{"formula": "HfZrSiGeO8", "sg": "Imm2", "xc": "SevenNet-0 (machine-learned potential)", "volume per atom [Å3/atom]": 10.9}
{"formula": "KMgBiH6", "sg": "P3m1", "xc": "MACE-MPA-0 (machine-learned potential)", "volume per atom [Å3/atom]": 17.7}
{"formula": "Ti4Co7Ge6", "sg": "Im-3m", "xc": "LDA", "volume per atom [Å3/atom]": 12.3}
{"formula": "MgTe2", "sg": "P63/mmc", "xc": "PET-OMAD-S (machine-learned potential)", "volume per atom [Å3/atom]": 32.1, "experiment": "MgTe2 (Pa-3): volume = 28.89 Å³/atom (diffraction)"}